Calculated properties

## orthorhombic SiS₂
HSEsol results
theoretical energy band gap: 4.02 eV

## ScPrO₃ (Pnma, No. 62), single point on the r2SCAN geometry
HISS results
remark: 4f levels left out
theoretical energy band gap: 6.99 eV
lab value: band gap = 4.74 eV

## NaScSe₂O₆ (Pnma, No. 62)
HSE06+D3 results
theoretical direct gap Eg^dir: 5.42 eV
lab value: optical gap = 5.5 eV (298 K, UV-vis diffuse reflectance)

## CdCeCsSe₃ (Cmcm, No. 63)
r2SCAN results
net magnetization: 0.17 Bohr magnetons per atom